DFT results

formula; symmetry; method; cell volume per atom [A^3/atom]; experimental value
NbO(AsO4); P4/n; r2SCAN; 12.6; -
Rb2LiAs; Cmcm; r2SCAN+rVV10; 33.1; -
hexagonal DyPtP; P-6m2, #187; PBE; 19.1; -
RbFe2Te3; Cmcm; r2SCAN+rVV10; 31.4; -
hexagonal BaNb2O6; P63/m, #176; r2SCAN; 15.7; BaNb2O6 (P21/c): volume = 13.86 Å³/atom (diffraction)
monoclinic Ga2Te3; Cc, #9; PBE; 33.0; -
CuAuSn2; P-3m1; r2SCAN; 20.7; -
hexagonal LaPt2; P6/mmm, #191; r2SCAN; 23.0; LaPt2 (Fd-3m): volume = 19.63 Å³/atom (diffraction)
rhombohedral Cs4BiO3I; R3m, #160; r2SCANh; 35.7; -
rhombohedral CsLu3As2Se2; R-3m, #166; r2SCAN; 26.9; -
cubic Cs2NaAgCl6; Fm-3m, #225; r2SCAN+rVV10; 28.0; -
orthorhombic TiTaOs2; Cmmm, #65; PBE; 15.5; -
monoclinic LiLuSi2O6; C2/c, #15; PBE; 12.1; -
tetragonal Li2BeP4O12; P-421c, #114; r2SCAN; 11.5; -
tetragonal Na7BaUP; P4/nmm, #129; r2SCAN; 37.1; -
cubic LiIr; Pm-3m, #221; PBE; 12.1; LiIr (P-6m2): volume = 13.36 Å³/atom (diffraction)